Within r2SCAN+rVV10 shifted to the HSE06 gap, monoclinic C$_{16}$H$_{15}$FN$_2$Pd (space group C2/c) is found to have a 589 nm refractive index for polarization 12° off the c-axis of 1.76, a 589 nm refractive index along an indicatrix axis inclined at 15° to a of 1.88 and a refractive index for 589 nm light polarised parallel to the b-axis of 1.91. triclinic RuS$_3$Cl$_8$ (space group P$\bar{1}$) was studied in r2SCAN+rVV10 shifted to the HSE06 gap, where its 589 nm refractive index along an indicatrix axis inclined at 60° to a equals 2.29, its principal refractive index at 589 nm (35° from b) equals 2.32 and its 589 nm refractive index along an indicatrix axis inclined at 38° to a equals 2.40. rhombohedral LaAlO$_3$ was studied in r2SCAN shifted to the HSE06 gap, where its real part of the refractive index at 589 nm with the electric field perpendicular to c equals 2.06 and its refractive index along the c axis at 589 nm equals 2.05. Experimentally, it has a refractive index of 2 (at 1240 nm, spectroscopic ellipsometry) and a refractive index of 2 (single crystal, at 611 nm). C10H17N3O6 (space group P-1) was studied in r2SCAN+rVV10 shifted to the HSE06 gap, where its 589 nm refractive index along an indicatrix axis inclined at 6° to a equals 1.50, its principal refractive index at 589 nm (38° from b) equals 1.96 and its 589 nm refractive index for polarization 25° off the c-axis equals 2.75. monoclinic Cs$_2$La$_2$PaS$_6$ (space group C2/m) was studied in r2SCAN+rVV10 shifted to the HSE06 gap, where its refractive index at 589 nm normal to the ab plane equals 2.07, its n (E ∥ a, λ = 589 nm) equals 2.55 and its refractive index for 589 nm light polarised parallel to the b-axis equals 2.62. triclinic C$_5$H$_{12}$Cl$_2$N$_4$OZn (space group P$\bar{1}$) was studied in r2SCAN+rVV10 shifted to the HSE06 gap, where its 589 nm refractive index along an indicatrix axis inclined at 25° to a equals 1.57, its 589 nm refractive index for polarization 37° off the c-axis equals 1.72 and its principal refractive index at 589 nm (32° from b) equals 1.74. Within r2SCAN+U shifted to the HSE06 gap, Ni$_2$GaO$_2$(BO$_3$) ludwigite is found to have a n (E ∥ a, λ = 589 nm) of 1.96, a refractive index for 589 nm light polarised parallel to the b-axis of 1.93 and a refractive index along the c axis at 589 nm of 1.90. Pb2Bi2Se5 (space group P-3m1) was studied in r2SCAN+rVV10 shifted to the HSE06 gap, where its real part of the refractive index at 589 nm with the electric field perpendicular to c equals 5.85 and its refractive index along the c axis at 589 nm equals 4.97. monoclinic Pb2ScPaO6 (space group C2/m) was studied in r2SCAN shifted to the HSE06 gap, where its 589 nm refractive index for polarization 4° off the c-axis equals 2.39, its refractive index for 589 nm light polarised parallel to the b-axis equals 2.40 and its index of refraction at 589 nm approximately perpendicular to the bc-plane equals 2.47. tetragonal Cu$_2$FeInTe$_4$ (space group I$\bar{4}$) was studied in r2SCAN+rVV10 shifted to the HSE06 gap, where its real part of the refractive index at 589 nm with the electric field perpendicular to c equals 2.23 and its refractive index along the c axis at 589 nm equals 2.13. tetragonal MnAl$_2$Po$_4$ (space group I$\bar{4}$2m) was studied in r2SCAN+rVV10 shifted to the HSE06 gap, where its real part of the refractive index at 589 nm with the electric field perpendicular to c equals 3.32 and its refractive index along the c axis at 589 nm equals 3.65. Within r2SCAN shifted to the HSE06 gap, orthorhombic RbPO$_3$ (space group Cmcm) is found to have a n (E ∥ a, λ = 589 nm) of 1.50, a refractive index for 589 nm light polarised parallel to the b-axis of 1.49 and a refractive index along the c axis at 589 nm of 1.48. monoclinic Li$_3$Mg$_2$OsO$_6$ (space group C2/m) was studied in r2SCAN shifted to the HSE06 gap, where its index of refraction at 589 nm almost perpendicular to the ab-plane equals 2.01, its 589 nm refractive index along an indicatrix axis inclined at 3° to a equals 2.10 and its refractive index for 589 nm light polarised parallel to the b-axis equals 2.14. Within r2SCAN+U shifted to the HSE06 gap, rhombohedral MnIn$_2$HfO$_6$ (space group R3) is found to have a real part of the refractive index at 589 nm with the electric field perpendicular to c of 2.09 and a refractive index along the c axis at 589 nm of 2.02. Within r2SCAN+rVV10 shifted to the HSE06 gap, tetragonal CaGeTe$_2$ (space group P4/mmm) is found to have a real part of the refractive index at 589 nm with the electric field perpendicular to c of 3.28 and a refractive index along the c axis at 589 nm of 3.73. Within r2SCAN+rVV10 shifted to the HSE06 gap, monoclinic K$_2$ReI$_4$Cl$_2$ (space group C2/m) is found to have an index of refraction at 589 nm approximately perpendicular to the bc-plane of 2.10, a 589 nm refractive index for polarization 15° off the c-axis of 2.41 and a principal refractive index at 589 nm (12° from b) of 2.46. alpha-Bi$_2$B$_8$O$_{15}$ was studied in r2SCAN shifted to the HSE06 gap, where its refractive index for 589 nm light polarised parallel to the b-axis equals 1.71, its 589 nm refractive index along an indicatrix axis inclined at 25° to a equals 1.71 and its 589 nm refractive index for polarization 10° off the c-axis equals 1.79. orthorhombic Ca$_3$WO$_5$Cl$_2$ (space group Pnma) was studied in r2SCAN shifted to the HSE06 gap, where its n (E ∥ a, λ = 589 nm) equals 1.86, its refractive index for 589 nm light polarised parallel to the b-axis equals 1.88 and its refractive index along the c axis at 589 nm equals 1.88. Within r2SCAN+rVV10 shifted to the HSE06 gap, CsAg2AuS2 (space group C2/m) is found to have a 589 nm refractive index for polarization 11° off the c-axis of 2.32, a refractive index for 589 nm light polarised parallel to the b-axis of 2.46 and a 589 nm refractive index along an indicatrix axis inclined at 13° to a of 2.64. triclinic Sr$_2$TiTaO$_6$ (space group P$\bar{1}$) was studied in r2SCAN+U shifted to the HSE06 gap, where its 589 nm refractive index along an indicatrix axis inclined at 42° to a equals 2.20, its 589 nm refractive index for polarization 41° off the c-axis equals 2.33 and its refractive index n for 589 nm light polarised nearly perpendicular to (010) equals 2.42. Within r2SCAN shifted to the HSE06 gap, trigonal KGaCr$_2$O$_8$ (space group P$\bar{3}$) is found to have a real part of the refractive index at 589 nm with the electric field perpendicular to c of 2.10 and a refractive index along the c axis at 589 nm of 2.14. Within r2SCAN+rVV10 shifted to the HSE06 gap, C8H5F (space group P21) is found to have a 589 nm refractive index along an indicatrix axis inclined at 13° to a of 1.60, a refractive index for 589 nm light polarised parallel to the b-axis of 1.94 and a 589 nm refractive index for polarization 21° off the c-axis of 2.04. Within r2SCAN+rVV10 shifted to the HSE06 gap, monoclinic Na$_2$CeYSe$_4$ (space group P2/m) is found to have a refractive index at 589 nm normal to the ab plane of 2.16, a refractive index for 589 nm light polarised parallel to the b-axis of 2.28 and a n (E ∥ a, λ = 589 nm) of 2.29. orthorhombic CrVO$_2$Cl$_2$ (space group Pmm2) was studied in r2SCAN+U+rVV10 shifted to the HSE06 gap, where its n (E ∥ a, λ = 589 nm) equals 2.13, its refractive index for 589 nm light polarised parallel to the b-axis equals 2.05 and its refractive index along the c axis at 589 nm equals 2.03.